Computed values

formula; space group; system; experiment; theory; result
ordered Mg0.25Zn0.75Se; P3m1, No. 156; -; -; SevenNet-l3i5 (machine-learned potential); "elastic stiffness c44 14.72 GPa; Poisson's ratio ν_H in the Hill approximation 0.344; speed of sound (longitudinal, polycrystalline) 4.098 km/s; polycrystalline shear wave velocity 2.001 km/s; Debye temperature (elastic) 230.3 K"
BiMnSbTe4; -; 2D sheet, under an in-plane biaxial strain of +2.4%; -; DFT (PBE); net magnetic moment μ 0.7 μ_B/atom
α-Sr2VO4; I4/mmm; +1.5% biaxial strain in the (110) plane, other dimensions held; -; r2SCAN meta-GGA; net magnetic moment μ 0.1 μ_B/atom
ScSb3Se2Te4; -; 2D sheet, +4.8% in-plane uniaxial strain perpendicular to the shortest lattice vector, other dimensions fixed; -; DFT (PBE); "avg. NN distance r_NN 2.831 Å; geometric thickness (center to center of the outermost atoms) 6.908 Å; shortest Te nearest-neighbour distance 2.866 Å; largest Te–ligand distance in the first coordination shell 3.276 Å"
ordered Sc0.5Al0.5N; Cm, No. 8; under uniaxial strain of -3% in the [001] direction; -; DFT (PBE); calculated smallest valence-to-conduction band gap at the same k-point 2.305 eV
ordered AlSb0.5As0.5; P3m1, No. 156; -; -; PBE+D3(BJ); electron effective mass 0.11 mₑ
AlPbGeH; P3m1, No. 156; -; -; DFT (PBEsol); near-Fermi-level density of states (DOS, window half-width ≈ 0.2 eV) 0.120 states/eV per atom
ordered Mg0.5Zn0.5O; R-3m, No. 166; -1.5% (0001) biaxial strain; Mg0.5Zn0.5O (alloy, P63mc): band gap = 4.5 eV (film); DFT (PBEsol); calculated smallest valence-to-conduction band gap at the same k-point 2.617 eV